First-principles data

Cu3Si2 (C2/m, No. 12) (keeping the Cu3Ga2 lattice) was studied in WC, where its calculated band-gap energy equals 0.0 eV. Within mBEEF, WC-type niobium(III) nitride (-3% equibiaxial strain in (10-10), other strain components zero) is found to have a calculated band-gap energy of 0.0 eV. When unstrained NbN (Fm-3m) is measured, the band gap is 0 eV (a metal, no gap). Within HSE06+D3(BJ), lead disulfide (P6_3mc, No. 186) is found to have a calculated band-gap energy of 0.7 eV. Within HISS, Sr4BiMoH4 (Cmmm, No. 65) is found to have a calculated band-gap energy of 0.0 eV. CdBe3Te4 (R3m, No. 160) was studied in HSE06, where its calculated band-gap energy equals 2.0 eV. SnZrCl6 (R-3, No. 148) (+0.8% uniaxial deformation along [0001]) was studied in SOGGA, where its calculated band-gap energy equals 2.1 eV. Within B1WC, Ga2AlN3 (P3m1, No. 156) (at 10 GPa) is found to have a calculated band-gap energy of 3.9 eV. In experiments on Ga2AlN3 (alloy, P63mc), the band gap is 4.09 eV (film, photoluminescence peak). Within MN12-SX, tungstia (Pm-3m, No. 221) is found to have a calculated band-gap energy of 2.0 eV. In experiments on WO3 (P21/c), the band gap is 2.6 eV (n-type). Within r²SCAN+D3(BJ), Nb3SnS8 (P-3m1, No. 164) is found to have a calculated band-gap energy of 0.0 eV. Within r²SCAN+rVV10, RuNi2Cu (P-6m2, No. 187) is found to have a calculated band-gap energy of 0.0 eV. Within HSE06, ScAg4Al (F-43m) is found to have a calculated band-gap energy of 0.0 eV. Within TASK, LaYMo2N6 (Pm, No. 6) is found to have a calculated band-gap energy of 1.8 eV. Within PBEsol, KTl2NbSe4 (I-42m, No. 121) is found to have a calculated band-gap energy of 1.7 eV. LiHF (C2/m, No. 12) was studied in DSH, where its calculated band-gap energy equals 13.7 eV. Li2PtO3 (C2/m) was studied in HSE06, where its calculated band-gap energy equals 3.8 eV. Experimentally, Li2PtO3 (C2/m) has a band gap of 2.3 eV (UV-visible reflectance). Within PBEsol, In2Ga2PNAs2 (Pm) is found to have a calculated band-gap energy of 0.0 eV. Pb4HgS5 (R-3m, No. 166) was studied in HSE06, where its calculated band-gap energy equals 1.0 eV. ZrPt3S8 (P-3m1, No. 164) was studied in HSE06, where its calculated band-gap energy equals 0.8 eV. Within HSE06, CsRbGeBr4 (I4mm, No. 107) (+2% equibiaxial strain in (110), other strain components zero) is found to have a calculated band-gap energy of 1.8 eV. BiSbS3 (Pmn2_1, No. 31) (keeping the BiSbSe3 lattice) was studied in HSE06+D3(BJ), where its calculated band-gap energy equals 1.8 eV. Within PBEsol+D3(BJ), MgIn4As4Se (R3m, No. 160) (remark: doubtful: the gap is so narrow that the bands may be crossed or inverted) is found to have a calculated band-gap energy of 0.0 eV. MgZn2C3N6 (C2/m, No. 12) was studied in HSE06, where its calculated band-gap energy equals 3.7 eV. ScRhNiHg (F-43m, No. 216) was studied in HSEsol, where its calculated band-gap energy equals 0.0 eV. InGa3Te3S (P3m1) (+2% biaxial strain in the (0001) plane) was studied in MN15, where its calculated band-gap energy equals 2.0 eV.